First-principles data

Cu2GaAlO4 (space group P-3m1)
functional: MACE-MPA-0+D3(BJ) (machine-learned potential)
cell volume per atom: 11 Å³/atom

ZrSi2O6 (space group C222), -3% uniaxial strain along [010]
functional: rigid-ion Morse (force field)
cell volume per atom: 18 Å³/atom

AuBi2 (space group Fm-3m)
functional: r²SCAN
cell volume per atom: 29 Å³/atom

Mg2CdZnO4 (space group R3m), at 3 GPa
functional: GGA-PBE
cell volume per atom: 11 Å³/atom

LuYAg6 (space group R-3m)
functional: MACE-MPA-0 (machine-learned potential)
cell volume per atom: 21 Å³/atom

Sn2ScTaO6 (space group Fm-3m), at 5 GPa
functional: r²SCAN
cell volume per atom: 13 Å³/atom

BiI3 (space group P-31m)
functional: PBE+D3(BJ)
cell volume per atom: 42 Å³/atom
experimental value: BiI3 (R-3): volume = 42.23 Å³/atom (diffraction)

Hf3V3Al6C10 (space group P-3m1), -0.75% biaxial strain in the (0001) plane
functional: MACE-MPA-0 (machine-learned potential)
cell volume per atom: 11 Å³/atom

TaTiSi2 (space group Cmmm)
functional: PET-OMat-S (machine-learned potential)
cell volume per atom: 15 Å³/atom

Pd2Se3S (space group P2_1), +1.5% biaxial strain in the (001) plane
functional: rev-vdW-DF2
cell volume per atom: 20 Å³/atom

γ-TiAl (space group P4/mmm), +2.4% biaxial strain in the (100) plane
functional: GGA-PBE
cell volume per atom: 17 Å³/atom

Cd2Zn6S7Se (space group P3m1), +0.8% biaxial strain in the (0001) plane
functional: GGA-PBEsol
cell volume per atom: 21 Å³/atom

HfTiSn3S5Se5 (space group P3m1)
functional: MACE-MPA-0+D3(BJ) (machine-learned potential)
cell volume per atom: 23 Å³/atom

Nb2TiVO8 (space group Pmmm)
functional: GGA-PBEsol
cell volume per atom: 11 Å³/atom

tetragonal BaTiO3, +0.5% biaxial strain in the (001) plane
functional: GGA-PBEsol
cell volume per atom: 13 Å³/atom
experimental value: unstrained BaTiO3 (P4mm): volume = 12.81 Å³/atom (298 K, diffraction)

MgZn4S5 (space group R3m)
functional: SevenNet-l3i5 (machine-learned potential)
cell volume per atom: 21 Å³/atom

HfZrTi2NbN5 (space group Imm2)
functional: PET-OMAD-S (machine-learned potential)
cell volume per atom: 11 Å³/atom

Cd4Te3Se (space group P-43m), +3% biaxial strain in the (111) plane
functional: PET-OMAD-S (machine-learned potential)
cell volume per atom: 34 Å³/atom

ZnSnO2 (space group P4mm)
functional: PBEsol+D3(BJ)
cell volume per atom: 15 Å³/atom

Mn2FeSi12 (space group P-1)
functional: GGA-PBE
cell volume per atom: 15 Å³/atom

SnSi4CGe4 (space group R3m), at 6 GPa
functional: LAK
cell volume per atom: 20 Å³/atom

BiInS2Te (space group Imm2), at 4 GPa
functional: PET-OMAD-S (machine-learned potential)
cell volume per atom: 25 Å³/atom

Ti2TaNbSi2Ge2 (space group Pmm2), -1% biaxial strain in the (010) plane
functional: PET-OMAD-S (machine-learned potential)
cell volume per atom: 15 Å³/atom

MnBN2 (space group P-6m2)
functional: DFT-LDA
cell volume per atom: 12 Å³/atom

GaB5N4P2 (space group Cm), at 2 GPa
functional: PET-OMAD-S+D3(BJ) (machine-learned potential)
cell volume per atom: 11 Å³/atom

In2PN (space group P3m1), at 3 GPa
functional: GGA-PBE
cell volume per atom: 20 Å³/atom

příbramite (CuSbSe2), -2% biaxial strain in the (010) plane
functional: PET-OMAD-S (machine-learned potential)
cell volume per atom: 23 Å³/atom

ScAlN2 (space group Cm)
functional: RPBE
cell volume per atom: 12 Å³/atom

BaMgSeTe (space group R3m)
functional: PET-OMat-S (machine-learned potential)
cell volume per atom: 32 Å³/atom

cubic KSnI3, at 6 GPa
functional: PET-MAD-S 1.6 (machine-learned potential)
cell volume per atom: 38 Å³/atom

PbZrO3 (space group Pm-3m), at 20 GPa
functional: optB88-vdW
cell volume per atom: 13 Å³/atom
experimental value: PbZrO3 (Pbam) at ambient pressure: volume = 14.25 Å³/atom (300 K, diffraction)

δ-Al3Ni2
functional: SevenNet-l3i5 (machine-learned potential)
cell volume per atom: 14 Å³/atom